Ag2In4Sn [#8] | r2SCAN meta-GGA | number of 4d electrons per silver atom in filled states 9.8 | occupied Ag 4d band center relative to the Fermi level -5.23 eV | number of 5s electrons per indium atom in filled states 1.3 | occupied In 5s band center relative to the Fermi level -4.98 eV | number of 5p electrons per indium atom in filled states 1.9 | occupied In 5p band center relative to the Fermi level -3.23 eV
huntite-type ErFe3(BO3)4 [#155] | r2SCAN+U (remark: 4f levels left out; 4f moments left out) | ∂Eg/∂p 14.5 meV/GPa | theoretical band gap volume deformation potential -2.56 eV | theoretical hydrostatic deformation potential of the lowest direct gap (dE/d ln V) -2.58 eV | volume scaling exponent of the magnetic moment 0.03 | bulk modulus of elasticity 176 GPa
GdZnSn2 [#129] | r2SCAN meta-GGA | number of 5s electrons per tin atom in filled states 1.5 | occupied Sn 5s band center relative to the Fermi level -7.29 eV | number of 5p electrons per tin atom in filled states 2.9 | occupied Sn 5p band center relative to the Fermi level -2.58 eV
CoGaO3 [R-3] | r2SCAN+U | avg. Bader vol. (Co) 7.2 Å^3 | avg. Bader vol. (Ga) 7.1 Å^3 | avg. Bader vol. (O) 10.4 Å^3
Mg8Ir4B [#227] | r2SCAN meta-GGA | C11 150 GPa | C12 68.7 GPa | C44 36.0 GPa
Sc4IrPd2Ag [#166] | r2SCAN meta-GGA | density of states at the Fermi level 0.52 per eV per atom
Mg3Ag4Al [#166] | r2SCAN meta-GGA | C11 147 GPa | C12 54.6 GPa | C13 39.4 GPa | C33 161 GPa | C44 30.4 GPa | C14 -21.2 GPa
PrPdSn [#189] | r2SCAN meta-GGA | electric field gradient Vzz at Sn 9.79 ×10²¹ V/m² | tin electric field gradient (EFG) asymmetry parameter 0.24
SrZrSb2 [R-3m] | r2SCAN+rVV10 | avg. Bader vol. (Sr) 20.1 Å^3 | avg. Bader vol. (Zr) 16.6 Å^3 | avg. Bader vol. (Sb) 41.6 Å^3
ScSnMoO6 [P42nm], 119Sn Mössbauer spectrum | r2SCAN meta-GGA | Sn isomer shift relative to CaSnO3 or SnO2 0.23 mm/s | QS(Sn) -0.63 mm/s | electric field gradient Vzz at Sn 7.16 ×10²¹ V/m² | tin electric field gradient (EFG) asymmetry parameter 0.60
SrAg2In [#62] | r2SCAN meta-GGA | λ at the reflectance dip 620 nm | reflectance at the dip 62 %
FeNi6Ga [#123] | r2SCAN meta-GGA | first-neighbor distance r(Fe–Ni) 2.47 Å | smallest nickel–nickel separation d_min 2.47 Å | first-neighbor distance r(Ni–Ga) 2.50 Å
beta-Sn2P2O7 | r2SCAN meta-GGA | valence-band separation Ev1 − Ev2 0.08 eV
C24H22FeN4O2 [#2] | r2SCAN+rVV10 shifted to the HSE06 gap | optical absorption edge at 1 μm⁻¹ (direct transitions only) 4.69 eV | theoretical onset–gap separation (E_onset − E_gap) 0.30 eV | optical absorption edge at 10 μm⁻¹ (direct transitions only) 5.46 eV | coefficient of direct absorption for 589 nm light 0.00 per μm | ideal PCE at 0.5 μm absorber thickness (direct transitions only) 0.0 %
TiTaC [#156] | r2SCAN meta-GGA | V/N 13.4 Å^3/atom
MoO(PO4) [#43] | r2SCAN+U | V/N 12.6 Å^3/atom; vs lab value: MoO(PO4) (Cc): volume = 12.23 Å³/atom (300 K, diffraction)